Simulation summary

Ta2BC in Pmmn
functional: DFT (r2SCAN)
average volume per atom: 11 Å^3/atom

Sr2MnZrO6 in I4/m
functional: r²SCAN+U
average volume per atom: 12 Å^3/atom

rock-salt barium sulphide in #225
functional: DFT (r2SCAN)
average volume per atom: 34 Å^3/atom
experimental value: volume 32.58 Å³/atom (diffraction)

BCaKO3 in #15
functional: DFT (r2SCAN)
average volume per atom: 13 Å^3/atom